[r2SCAN meta-GGA] CrP (P-6m2), S substituting for P, 12.5% S: lattice constant a = 3.078 Å, lattice constant c = 2.965 Å, mean distance from the doped site to its 6 nearest neighbours = 2.307 Å, change in volume per atom = 0.286 %
[HSE06 hybrid DFT] LiSnBr3 (R3c, #161), aluminum at the tin position, 1 in 8: lattice constant a = 7.365 Å, lattice constant c = 19.80 Å, change in volume per atom = 0.372 %
[HSE06 hybrid DFT] Al2BNP2 (Cm, #8): lattice constant a = 11.18 Å, lattice constant b = 3.357 Å, lattice constant c = 4.860 Å, density = 2.819 g/cm³, mean distance to the nearest neighbour = 1.844 Å, mean distance from P to its nearest neighbour = 2.035 Å
[HSE06 hybrid DFT] Na3LiWO5 (P-1, #2): lattice constant a = 5.632 Å, lattice constant b = 5.982 Å, lattice constant c = 7.640 Å, density = 4.895 g/cm³, mean distance to the nearest neighbour = 2.020 Å, shortest distance between two atoms = 1.814 Å [experiment: b = 6.025, c = 5.638 Å (single crystal, single-crystal X-ray diffraction, on the paper's own axes)]
[r2SCAN meta-GGA] Zr3Au2In (P4/mmm, #123): lattice constant a = 3.139 Å, lattice constant c = 12.39 Å
[r²SCAN+D3(BJ)] TiPtS3Se (P3m1, #156): lattice constant a = 3.523 Å, lattice constant c = 11.09 Å
[r2SCAN meta-GGA] CdZn3S3Se (Pma2, #28): lattice constant a = 7.904 Å, lattice constant b = 7.881 Å, lattice constant c = 5.572 Å
[r2SCAN meta-GGA] chalcopyrite CuAlTe2, manganese at the copper position, 1 in 8: lattice constant a = 6.077 Å, lattice constant c = 12.02 Å, mean distance from the doped site to its 4 nearest neighbours = 2.668 Å, change in volume per atom = 1.257 %
[r2SCAN meta-GGA] RbH (Pm-3m): lattice constant a = 3.571 Å
[r2SCAN meta-GGA] WIr2Al (P4/mmm, #123): lattice constant a = 2.838 Å, lattice constant c = 7.022 Å, density = 17.48 g/cm³, mean distance to the nearest neighbour = 2.626 Å, mean distance from Ir to its 12 nearest neighbours = 2.725 Å
[r²SCAN+D3(BJ)] SbBrCl3 (P1): lattice constant a = 6.809 Å, lattice constant b = 6.867 Å, lattice constant c = 7.634 Å
[r2SCAN meta-GGA] Hf4Zr2CoBi2 (Amm2, #38): lattice constant a = 3.637 Å, lattice constant b = 13.59 Å, lattice constant c = 7.837 Å, density = 11.78 g/cm³, mean distance to the nearest neighbour = 2.823 Å, mean distance from Hf to its 2 nearest neighbours = 2.686 Å
[r2SCAN meta-GGA] MgCd3Zn2O6 (Pm, #6), indium at the magnesium position, 1 in 4: lattice constant a = 5.888 Å, lattice constant b = 3.389 Å, lattice constant c = 8.477 Å, mean distance from the doped site to its 4 nearest neighbours = 2.094 Å, change in volume per atom = 1.359 %
[HSE06 hybrid DFT] Ga3Al2As3Sb2 (Cm, #8): lattice constant a = 13.74 Å, lattice constant b = 4.154 Å, lattice constant c = 10.17 Å, density = 4.812 g/cm³, mean distance to the nearest neighbour = 2.502 Å, β of the conventional cell = 119.6 °
[r2SCAN meta-GGA] Ag8Sn (I4/mmm, #139), copper at the silver position (next to 10 Ag and 2 Sn), 1 in 24: lattice constant a = 8.755 Å, lattice constant c = 4.162 Å, mean distance from the doped site to its 12 nearest neighbours = 2.896 Å, change in volume per atom = -1.162 %
[DFT (PBEsol)] Mn2Fe2Co (Cm): lattice constant a = 4.237 Å, lattice constant b = 2.443 Å, lattice constant c = 10.14 Å, density = 8.963 g/cm³, mean distance to the nearest neighbour = 2.434 Å, mean distance from Fe to its 12 nearest neighbours = 2.456 Å
[DFT (PBEsol)] ZnMoO4 (P21/c, #14), vanadium at the molybdenum position, 1 in 4: lattice constant a = 5.960 Å, lattice constant b = 10.15 Å, lattice constant c = 11.73 Å, mean distance from the doped site to its 4 nearest neighbours = 1.702 Å, change in volume per atom = -1.574 %
[DFT (PBEsol)] LaAg4Zn8 (C2/m, #12): lattice constant a = 10.50 Å, lattice constant b = 8.999 Å, lattice constant c = 5.408 Å
[r2SCAN meta-GGA] Ti2Mo6CN3 (C2): lattice constant a = 6.007 Å, lattice constant b = 7.946 Å, lattice constant c = 6.030 Å
[DFT (PBEsol)] L12 UTl3, hafnium at the uranium position, 1 in 8: lattice constant a = 4.640 Å, mean distance from the doped site to its 12 nearest neighbours = 3.253 Å, change in volume per atom = -0.995 %
[r2SCAN meta-GGA] Pt2B (P63/mmc), Sb substituting for Pt, 1 in 16: lattice constant a = 3.018 Å, lattice constant c = 10.08 Å, mean distance from the doped site to its 3 nearest neighbours = 2.646 Å, change in volume per atom = 3.602 %
[DFT (PBEsol)] In2SeS (P2/m): lattice constant a = 4.439 Å, lattice constant b = 4.037 Å, lattice constant c = 10.87 Å, density = 5.811 g/cm³, mean distance to the nearest neighbour = 2.569 Å, β of the conventional cell = 90.72 °
[r2SCAN meta-GGA] Heusler NbCo2Al: lattice constant a = 5.930 Å [experiment: a = 5.94 Å]
[r2SCAN meta-GGA] Mg2Cd4S3Se3 (P3m1, #156): lattice constant a = 4.208 Å, lattice constant c = 20.51 Å